Crystal, Space group, Case, Theory, Remark, Result, experiment
chalcopyrite AgGaSe2, -, -, DFT-PBEsol, -, density 5.733 g/cc; mean nearest-neighbour (NN) spacing 2.470 Å; a 5.917 Å; cell parameter along the c axis 11.10 Å; Se–neighbour distance averaged over the 4 closest atoms 2.513 Å, "density 5.84 g/cm³ (chalcopyrite, X-ray), a = 5.988, c = 10.88 Å"
PtNiSi2, "Pmc2_1, no. 26", "(010) face, film thickness 5.9 Å", DFT-PBEsol, doubtful, N(E_F) 0.881 states/eV per atom, -